{"formula": "Ag2ZnGa2", "sg": "P-3m1", "xc": "HSE06", "heat of formation [eV/atom]": 0.02}
{"formula": "Cu3Pt intermetallic", "sg": "R-3m", "xc": "PET-OMat-S (machine-learned potential)", "heat of formation [eV/atom]": -0.04, "experimental value": "Cu3Pt (Pm-3m): formation enthalpy = -43.19 kJ/mol (powder, direct synthesis calorimetry)"}
{"formula": "copper bismuth telluride CuBiTe", "sg": "Pmn21", "xc": "LDA", "heat of formation [eV/atom]": 0.01}
{"formula": "In5GaAs2Sb4", "sg": "P3m1", "xc": "PET-OMat-S (machine-learned potential)", "heat of formation [eV/atom]": -0.12}
{"formula": "O5SiW", "sg": "C2/c", "xc": "HSE06", "heat of formation [eV/atom]": -2.39}
{"formula": "GaTe", "sg": "R3m", "xc": "PET-OMat-S (machine-learned potential)", "remark": "doubtful: it includes the strain energy of another functional's geometry", "heat of formation [eV/atom]": -0.35, "experimental value": "GaTe (C2/m): formation enthalpy = -78.8 kJ/mol (298 K, calorimetry)"}
{"formula": "cesium copper antimonide Cs5CuSb2", "sg": "R-3m", "xc": "LDA", "heat of formation [eV/atom]": -0.40}
{"formula": "sodium gallium sulfide NaGaS2", "sg": "P-3m1", "xc": "WC", "heat of formation [eV/atom]": -1.01}
{"formula": "Sc2CuIn intermetallic", "sg": "P4/mmm", "xc": "HSE06", "heat of formation [eV/atom]": -0.42}
{"formula": "scandium gallium nitride ScGaN2", "sg": "Pmm2", "xc": "LDA", "remark": "doubtful: it includes the strain energy of another functional's geometry", "heat of formation [eV/atom]": -1.29}
{"formula": "Cd6SSe3Te2", "sg": "C2", "xc": "LDA", "remark": "doubtful: it includes the strain energy of another functional's geometry", "heat of formation [eV/atom]": -0.47}
{"formula": "BrCa4IP2", "sg": "P2/m", "xc": "PBEsol+SOC", "heat of formation [eV/atom]": -1.57}